Computed values

Within HSE, 8H-ZnS (space group P6₃mc) is found to have a calculated least direct gap of 3.30 eV, a density of 4.05 g/cm³ and an energy above competing phases of -604 meV/atom. As measured, it has a band gap of 3.83 eV (8H). As measured, ZnS (phase not stated) has a density of 4.09 g/cm³ (300 K).

Within HSE, Si₃N₄ (space group C2/m) is found to have a calculated least direct gap of 5.17 eV. Experimentally, Si3N4 (c (cubic), Fd-3m) has a band gap of 4.8 eV.

rock-salt SrSe was studied in HSE, where its calculated least direct gap equals 3.71 eV and its calculated band gap with spin-orbit coupling equals 2.92 eV. Experimentally, SrSe (Fm-3m) has a smallest direct gap of 4.47 eV (single crystal, optical spectra) and a band gap of 3.81 eV (NaCl type, single crystal, 2 K, indirect, X conduction band to Γ valence band).

SnPbCl₂F₄ (space group Cm) was studied in HSE, where its calculated least direct gap equals 5.22 eV.

Within HSE, MgCs₂O₂ (space group Ibam) is found to have a calculated least direct gap of 3.95 eV and a calculated band gap with spin-orbit coupling of 3.50 eV.

Within HSE, Ta₂Tl₂O₇ (space group Imma) is found to have a calculated least direct gap of 0.65 eV and a calculated band gap with spin-orbit coupling of 0.59 eV.

TaLa₂LiO₆ (space group P2₁/c) was studied in HSE, where its calculated least direct gap equals 5.64 eV.

Within HSE, fergusonite LuNbO4 (space group C2/c) is found to have a calculated least direct gap of 5.42 eV, a calculated band gap with spin-orbit coupling of 5.30 eV, a density of 7.73 g/cm³ and an energy above competing phases of -90 meV/atom.

Within HSE, Sn₂Zn₇Na₂As₈ (space group Pm) is found to have a calculated least direct gap of 0.34 eV.

ScGdRb₂O₄ (space group P2/m) was studied in r2SCAN+rVV10, where its calculated least direct gap equals 3.54 eV.

Within HSE, ReBa₂CsO₆ (space group P2₁/c) is found to have a calculated least direct gap of 3.39 eV.

LaSrSbSe₄ (space group Pnma) was studied in HSE, where its calculated least direct gap equals 1.81 eV and its calculated band gap with spin-orbit coupling equals 1.64 eV.